Calculations on rhombohedral BeHgCd2S4 in R3m with PBEsol yield a volume per atom of 22.1 Å³/atom. With r2SCAN, we obtain for trigonal Zr3W2AlC2 in P3m1 a mass density of 8.979 g/cm^3, an average nearest-neighbor distance of 2.386 Å, a unit-cell parameter a of 3.174 Å, a lattice parameter c of 14.67 Å and a W-site bond length averaged over the 3 nearest neighbours of 2.149 Å. Calculations on rhombohedral ordered In0.75Al0.25P0.75Sb0.25 in R3m with BEEF-vdW yield a min. optical phonon freq. at Γ (imag. as negative) of 32.88 1/cm. With HISS, we obtain for LaAlSi in P-6m2 (on the lattice of LaAlGe) (remark: doubtful) an average Fermi velocity of 4.640 10⁵ m/s. With r2SCAN, we obtain for monoclinic Nb5Hf in C2/m (uniaxial strain ε = -1% along [100]) a min. optical phonon freq. at Γ (imag. as negative) of 89.09 1/cm. Calculations on rhombohedral CsReCl6 in R-3 with r2SCAN+SOC yield a density of states within about 0.2 eV of the Fermi energy of 0.421 states/eV per atom, a highest spin moment of any atom of 1.587 μB and a maximum absolute local orbital moment of 0.345 μB. Calculations on tetragonal LaPtAlSi2 in I4mm with LDA (VWN) yield a density of states within about 0.2 eV of the Fermi energy of 0.370 states/eV per atom. With PET-OMat-S (machine-learned potential), we obtain for tetragonal AgInSnS4 in I-4 a bulk modulus K of 26 GPa. Calculations on rhombohedral Sr2AuP in R3m (fixed Ba2AuP cell) with evGW0@r2SCAN yield a calculated smallest direct gap of 1.613 eV. Calculations on BaLaCoO4 in I4mm with HSE06 (remark: doubtful: it relaxed to a cell whose proportions differ from the given one's by over 8%) yield a volume per atom of 13.9 Å³/atom. With optB86b-vdW, we obtain for tetragonal NbRh2Zn in P4/mmm a calculated E_g of 0.00 eV. With optPBE-vdW, we obtain for monoclinic ordered Ga0.25Al0.75As0.25P0.5Sb0.25 in Cm a ΔE_f of -0.45 eV per atom. With MS-B86bl, we obtain for tetragonal MgHfN2 in I-42d a volume per atom of 14.2 Å³/atom. With r2SCAN, we obtain for Ti2InC MAX phase (uniaxial strain ε = -1.5% along [0001]) (remark: without LO-TO splitting) a maximum zone-center phonon frequency (no LO-TO splitting) of 633 1/cm. With MACE-MPA-0 (machine-learned potential), we obtain for trigonal CrMoSi4C6 in P3m1 a c44 of 69.39 GPa, a VRH Poisson's ratio of 0.261, an aggregate compressional wave velocity V_P of 8.317 km s⁻¹, a transverse sound velocity v_t of the polycrystalline aggregate of 4.727 km s⁻¹ and a Θ_D (elastic) of 703.7 K. With PET-OMat-S+D3(BJ) (machine-learned potential), we obtain for triclinic H2AlBr5 in P1 a ΔE_f of -0.90 eV per atom. Calculations on orthorhombic Na2SICl3Br2 in Fmm2 with r2SCAN yield a min. optical phonon freq. at Γ (imag. as negative) of -41.52 1/cm, an average high-frequency dielectric constant of 4.151 and a n_∞ (orientational average) of 2.037. Calculations on Pb2AlTaO6 in Pmm2 with MS-PBEl yield a calculated smallest direct gap of 1.653 eV. Calculations on rhombohedral ordered Mg0.25Zn0.75Se0.25Te0.75 in R3m with PBEsol (remark: without LO-TO splitting) yield a maximum zone-center phonon frequency (no LO-TO splitting) of 266 1/cm. With OFR2, we obtain for trigonal Mo2Ru3Ni in P3m1 (under +1.5% shear between [11-20] and [1-100]) a density of states within about 0.2 eV of the Fermi energy of 1.060 states/eV per atom. Calculations on NbAu2 in P6/mmm with PBEsol yield a volume per atom of 16.8 Å³/atom. Measurements on NbAu2 (P6/mmm) find a volume of 16.69 Å³/atom (diffraction). With PET-OMat-S (machine-learned potential), we obtain for CaCdO2 in P4/mmm (remark: without LO-TO splitting) a maximum zone-center phonon frequency (no LO-TO splitting) of 373 1/cm. Calculations on CaAuSb in P63mc (+2.4% uniaxial strain along [1-100], other dimensions held) with HSE06 yield a calculated E_g of 0.00 eV. Calculations on monoclinic Sc2SiGeO7 in Cm ((001) in-plane biaxial strain of -1.5%) with rigid-ion Morse (force field) yield an energy relative to the unstrained structure of 3.668 meV/atom and an average in-plane normal stress (+ tensile, − compressive) of -3.285 GPa. With PBEsol, we obtain for Ca2AuSb in Fm-3m (on the lattice of Ca2AuBi) a calculated E_g of 0.16 eV. Calculations on tetragonal Hf2TaC3 in I4/mmm with WC yield a density of states within about 0.2 eV of the Fermi energy of 0.218 states/eV per atom. With HSE06, we obtain for triclinic ordered Mg0.5Hg0.5SnAs0.5P1.5 in P1 an alloy formation enthalpy from the I-4 parent compounds MgHgSn2As4 and MgHgSn2P4 of 2.439 meV/atom. Calculations on orthorhombic VTi3Si2Ge2 in Pmmm with HSE06 (remark: doubtful: it includes the strain energy of another functional's geometry) yield a ΔE_f of -0.46 eV per atom. With PBEsol, we obtain for trigonal K3HCl2 in P-3m1 a static ε_r of 6.3. Calculations on Nb5Pb3 in Cmmm with r2SCAN yield a mass density of 11.10 g/cm^3, an average nearest-neighbor distance of 2.923 Å, a unit-cell parameter a of 8.981 Å, a lattice constant b of 9.566 Å, a lattice parameter c of 3.784 Å and a Pb-site bond length averaged over the 12 nearest neighbours of 3.109 Å. With vdW-DF3-opt2, we obtain for tetragonal MgSc2Ru in P4/mmm (fixed MgSc2Zr cell) a calculated E_g of 0.00 eV. With PBEsol, we obtain for orthorhombic ordered Hf0.5Zr1.5CN in Cmmm a Θ_D (elastic) of 665.6 K.